First-principles data

HSE06+D3(BJ) predicts that a neutral H interstitial defect in S3Se5TaW3 (P3m1) (36-atom cell) has a density of states within about 0.4 eV of the Fermi level of 0.101 states/eV per atom.

GGA-PBEsol predicts that intermetallic Mg2Ag3In (Cmmm) has a density of states within about 0.4 eV of the Fermi level of 0.248 states/eV per atom.

r2SCAN+rVV10 predicts that BiPSc2 (P6_3/mmc) has a density of states within about 0.4 eV of the Fermi level of 0.434 states/eV per atom.

DFT-LDA predicts that Ru substituting for Cr (12-fold site) in Cr (Pm-3n) (1 in 32) has a density of states within about 0.4 eV of the Fermi level of 0.921 states/eV per atom.

TPSS predicts that Ge substituting for Sb in palladium nickel antimonide (PdNiSb) (F-43m) (1 in 8) has a density of states within about 0.4 eV of the Fermi level of 0.667 states/eV per atom.

r²SCAN predicts that a neutral H interstitial in Y3PtAu2In3 (P31m) (27-atom cell) has a density of states within about 0.4 eV of the Fermi level of 0.417 states/eV per atom.

DFT-LDA gives As substituting for Ge in Mg2YCu2Ge2 (R-3m) (1 in 14) a density of states within about 0.4 eV of the Fermi level of 0.233 states/eV per atom.

GGA-PBEsol gives a neutral H interstitial defect in intermetallic NbRhCo4 (F-43m) (24-atom cell) a density of states within about 0.4 eV of the Fermi level of 1.303 states/eV per atom, a spin polarisation near the Fermi level of -50.02 %, a net spin moment of the cell of 21.34 μB and a largest spin moment on one atom of 1.395 μB.

OFR2 predicts that Ge3Si4Sn7 (P1) has a density of states within about 0.4 eV of the Fermi level of 0.174 states/eV per atom.

DFT-LDA gives L10 VIr (P4/mmm) a density of states within about 0.4 eV of the Fermi level of 1.061 states/eV per atom.

HISS gives V4AuC3 (P63/mmc) a density of states within about 0.4 eV of the Fermi level of 0.388 states/eV per atom.

HSE gives intermetallic Pt6Cu5 (P1) a density of states within about 0.4 eV of the Fermi level of 0.454 states/eV per atom.

HSE gives a neutral Ga vacancy defect (4-fold site) in intermetallic Ba3Ga5 (P6_3/mmc) (32-atom cell) a density of states within about 0.4 eV of the Fermi level of 0.357 states/eV per atom.

MVS predicts that a neutral In vacancy defect in zirconium titanium indium selenide (Zr3TiIn3Se8) (R-3m) (30-atom cell) has a density of states within about 0.4 eV of the Fermi level of 0.546 states/eV per atom.

rMS-RPBEl predicts that Pb substituting for Mo in intermetallic MoPd6Al (P4/mmm) (1 in 4) has a density of states within about 0.4 eV of the Fermi level of 0.562 states/eV per atom, a spin polarisation near the Fermi level of 21.01 %, a net spin moment of the cell of 2.25 μB and a largest spin moment on one atom of 0.808 μB.

DFT-LDA gives Ta2PtCoCu2Al2 (P-4m2) a density of states within about 0.4 eV of the Fermi level of 0.385 states/eV per atom.

r²SCAN gives a neutral Xe interstitial defect in intermetallic ZrPtAl (P-62c) (36-atom cell) (remark: doubtful: the average over energy may be far from the value at the Fermi level itself, and can even change the other way) a density of states within about 0.4 eV of the Fermi level of 0.394 states/eV per atom.

r2SCAN+SOC predicts that Ge3PtTe4Y8 (R-3m) has a density of states within about 0.4 eV of the Fermi level of 0.374 states/eV per atom.

r²SCAN predicts that a neutral N interstitial defect in calcium platinum boride (CaPt3B) (P-6m2) (30-atom cell) has a density of states within about 0.4 eV of the Fermi level of 0.287 states/eV per atom.

GGA-PBEsol predicts that a neutral Al vacancy defect in intermetallic Mn2Au3Al (P4mm) (24-atom cell) has a density of states within about 0.4 eV of the Fermi level of 0.437 states/eV per atom, a spin polarisation near the Fermi level of -24.91 %, a net spin moment of the cell of 32.81 μB and a largest spin moment on one atom of 4.041 μB.

HSE predicts that intermetallic Ti3TaMo8 (Immm) has a density of states within about 0.4 eV of the Fermi level of 0.607 states/eV per atom.

r2SCAN+D3(BJ) predicts that S substituting for C (next to 6 W) in niobium tungsten carbide (NbW2C3) (P-6m2) (1 in 12) has a density of states within about 0.4 eV of the Fermi level of 0.301 states/eV per atom.

HSE gives intermetallic Ti4CoNiAl5 (Pm) a density of states within about 0.4 eV of the Fermi level of 0.384 states/eV per atom.

r2SCAN+rVV10 gives Nb3Mo2Co (P4/mmm) a density of states within about 0.4 eV of the Fermi level of 0.846 states/eV per atom.

optB88-vdW predicts that P substituting for S (site 3 of 4) in PtSSe (P3m1) (25% P) has a density of states within about 0.4 eV of the Fermi level of 0.244 states/eV per atom.

GGA-PBEsol gives rock-salt NiO (remark: not the ground state) a density of states within about 0.4 eV of the Fermi level of 0.900 states/eV per atom and a largest spin moment on one atom of 0.799 μB. Experimentally, NiO (Fm-3m) has an ordered moment of 2 μB (rock salt, for Ni).

r2SCAN+D3(BJ) gives a neutral H interstitial defect in intermetallic VPd5Au2 (I4/mmm) (32-atom cell) (remark: doubtful: the cells may be in different spin or electronic states, so their differences needn't come from the stated change) a density of states within about 0.4 eV of the Fermi level of 0.712 states/eV per atom.

r²SCAN predicts that L21 Co2GeMn has a density of states within about 0.4 eV of the Fermi level of 0.374 states/eV per atom, a spin polarisation near the Fermi level of 58.29 % and a largest spin moment on one atom of 3.246 μB. As measured, it has an ordered moment of 3.25 μB (for Mn, XMCD).

r²SCAN predicts that a neutral Sr vacancy defect in intermetallic Sr2PdNi3Sn4 (P-4m2) (30-atom cell) has a density of states within about 0.4 eV of the Fermi level of 0.603 states/eV per atom.

GGA-PBEsol predicts that a neutral In-on-Ca antisite defect (14-fold site) in intermetallic Ca5Cu2In (Fmmm) (32-atom cell) has a density of states within about 0.4 eV of the Fermi level of 0.702 states/eV per atom.

HSE gives a neutral H interstitial defect in intermetallic YPd7 (Fm-3m) (32-atom cell) (remark: doubtful) a density of states within about 0.4 eV of the Fermi level of 0.695 states/eV per atom.

r2SCAN+D3(BJ)-ATM predicts that intermetallic WAl5 (P6_322) has a density of states within about 0.4 eV of the Fermi level of 0.179 states/eV per atom.